Computed values

With DFT (PBEsol), we obtain for cubic LiI a density of 4.324 g/cm³, a mean distance to the nearest neighbour of 2.951 Å, a lattice constant a of 5.902 Å and a mean distance from the I site to its 6 nearest neighbours of 2.951 Å. Experiment gives it a density of 4.061 g/cm³ (NaCl structure, 298 K, X-ray density, X-ray diffraction) and a = 6.023 Å (NaCl structure, 298 K). Calculations on V3W (Fm-3m) with DFT (PBEsol) yield a density of 10.26 g/cm³, a mean distance to the nearest neighbour of 2.606 Å, a lattice constant a of 6.018 Å, a mean distance from V to its 8 nearest neighbours of 2.606 Å and a mean distance from W to its 8 nearest neighbours of 2.606 Å. With DFT (PBEsol), we obtain for Hf4CN3 (Pm-3m) a density of 13.76 g/cm³, a mean distance to the nearest neighbour of 2.263 Å, a lattice constant a of 4.525 Å, a mean distance from C to its 6 nearest neighbours of 2.263 Å and a mean distance from N to its 6 nearest neighbours of 2.263 Å. Calculations on Heusler LuCu2In (Fm-3m) with DFT (PBEsol) yield a density of 10.30 g/cm³, a mean distance to the nearest neighbour of 2.795 Å, a lattice constant a of 6.454 Å and a mean distance from the Lu site to its 8 nearest neighbours of 2.795 Å. In the lab, it shows a = 6.509 Å (MnCu2Al type). With DFT (PBEsol), we obtain for TaW2Cu (F-43m) a density of 16.64 g/cm³, a mean distance to the nearest neighbour of 2.707 Å, a lattice constant a of 6.252 Å and a mean distance from the Cu site to its 8 nearest neighbours of 2.707 Å. With DFT (PBEsol), we obtain for Ag2SiO3 (Cmcm) a density of 5.685 g/cm³, a mean distance to the nearest neighbour of 1.805 Å, a lattice constant a of 9.149 Å, a lattice constant b of 6.787 Å, a lattice constant c of 5.491 Å and a mean distance from the Ag site to its 4 nearest neighbours of 2.440 Å. Measurements on Ag2SiO3 (orthorhombic, P212121) find a density of 6070 kg/m³, or 6.07 g/cm³. Calculations on W2RuPt (Pmm2) with DFT (PBEsol) yield a density of 18.66 g/cm³, a mean distance to the nearest neighbour of 2.720 Å, a lattice constant a of 2.759 Å, a lattice constant b of 4.446 Å, a lattice constant c of 4.816 Å and a mean distance from the Ru site to its 12 nearest neighbours of 2.754 Å. With DFT (PBEsol), we obtain for TaN (P63/mmc) a density of 15.28 g/cm³, a mean distance to the nearest neighbour of 2.220 Å, a lattice constant a of 2.890 Å, a lattice constant c of 5.861 Å and a shortest distance from Ta to another atom of 2.220 Å. In the lab, it shows a = 3.048, c = 4.918 Å (diffraction). In the lab, TaN (phase not stated) shows a density of 13.7 g/cm³ (bulk). Calculations on CsCl-type TiTc with DFT (PBEsol) yield a density of 8.395 g/cm³, a mean distance to the nearest neighbour of 2.656 Å, a lattice constant a of 3.066 Å and a mean distance from the Tc site to its 8 nearest neighbours of 2.656 Å. Measurements on it find a = 3.11 Å (CsCl type, annealed at 700 °C, X-ray diffraction). With DFT (PBEsol), we obtain for InAlPSb (P3m1) a density of 4.540 g/cm³, a mean distance to the nearest neighbour of 2.553 Å, a lattice constant a of 4.203 Å, a lattice constant c of 7.043 Å and a mean distance from the In site to its 4 nearest neighbours of 2.675 Å. Calculations on L12 LuAl3 with DFT (PBEsol) yield a density of 5.944 g/cm³, a mean distance to the nearest neighbour of 2.935 Å, a lattice constant a of 4.150 Å and a mean distance from the Al site to its 12 nearest neighbours of 2.935 Å. In the lab, it shows a = 4.187 Å (powder). Calculations on wurtzite ZnSe (P63mc) with DFT (PBEsol) yield a density of 5.345 g/cm³, a mean distance to the nearest neighbour of 2.441 Å, a lattice constant a of 3.980 Å, a lattice constant c of 6.540 Å and a mean distance from the Zn site to its 4 nearest neighbours of 2.442 Å. As measured, ZnSe (P63mc) has a density of 5.28 g/cm³ (wurtzite) and a = 3.996, c = 6.54 Å (hexagonal). With DFT (PBEsol), we obtain for MgCd3Ag4 (Im-3m) a density of 9.128 g/cm³, a mean distance to the nearest neighbour of 2.861 Å, a lattice constant a of 6.608 Å, a mean distance from Mg to its 8 nearest neighbours of 2.861 Å and a mean distance from Cd to its 8 nearest neighbours of 2.861 Å. With r2SCAN meta-GGA, we obtain for La2Bi (I4/mmm) a density of 7.845 g/cm³, a mean distance to the nearest neighbour of 3.372 Å, a lattice constant a of 4.706 Å, a lattice constant c of 18.61 Å and a mean distance from La to its 5 nearest neighbours of 3.384 Å. Calculations on Na7LiSe4 (P-43m) with DFT (PBEsol) yield a density of 2.686 g/cm³, a mean distance to the nearest neighbour of 2.868 Å, a lattice constant a of 6.688 Å, a mean distance from Li to its 4 nearest neighbours of 2.812 Å and a mean distance from Na to its 4 nearest neighbours of 2.909 Å. Calculations on α-Sn (Fd-3m) (-0.8% biaxial strain in the (110) plane) with r2SCAN meta-GGA yield a density of 5.628 g/cm³, a mean distance to the nearest neighbour of 2.829 Å, a shortest distance from Sn to its first shell of neighbours of 2.829 Å, a longest distance from Sn to its first shell of neighbours of 2.838 Å and a strain normal to the (110) plane of 0.497 %. When unstrained Sn (α, Fd-3m) is measured, the density is 5.76 g/cm³ (293 K).